{"formula": "Mn5Se8", "sg": "No. 12", "xc": "TPSS", "magnetic moment [μB per atom]": 0.17}
{"formula": "Cd4S2SeTe", "sg": "No. 8", "case": "ε_[010] = +3%, uniaxial", "xc": "PBEsol", "mean atomic volume [Å³/atom]": 28.0}
{"formula": "NiPdPtFe", "sg": "No. 47", "case": "ε_[001] = -2%, uniaxial", "xc": "PBE", "mean density of states in a window of roughly ±0.2 eV centred on EF [states/eV per atom]": 0.848, "Fermi-surface average of vF [10⁵ m/s]": 3.013, "spin polarization ratio near the Fermi energy [%]": -56.86, "largest atomic spin magnetic moment [Bohr magnetons]": 3.146, "strain energy [meV/atom]": 2.895, "uniaxial stress σ (positive in tension) [GPa]": -3.212}
{"formula": "ZnSr2N2", "sg": "No. 139", "case": "(001) biaxial strain, ε = +1%", "xc": "PBE", "strain energy [meV/atom]": 1.541, "average in-plane normal stress (+ tensile, − compressive) [GPa]": 1.302}
{"formula": "TaSi7C8", "sg": "No. 160", "xc": "PBE", "remark": "doubtful: the average over energy may be far from the value at the Fermi level itself, and can even change the other way", "mean density of states in a window of roughly ±0.4 eV centred on EF [states/eV per atom]": 0.142}
{"formula": "BiSeBr", "sg": "No. 62", "case": "ε_[100] = -0.8%, uniaxial", "xc": "HSE06@PBE", "calculated smallest direct gap [eV]": 2.321, "lab value": "BiSeBr (Pnma): smallest direct gap = 1.54 eV (film, room-temperature photoluminescence peak)"}
{"formula": "GaInSTe", "sg": "No. 6", "case": "(001) biaxial strain, ε = +0.8%", "xc": "MACE-MPA-0 (machine-learned potential)", "strain energy [meV/atom]": 0.450, "average in-plane normal stress (+ tensile, − compressive) [GPa]": 0.293}
{"formula": "GeSi2N4", "sg": "No. 6", "xc": "PBEsol", "electron effective mass [m0]": 0.39}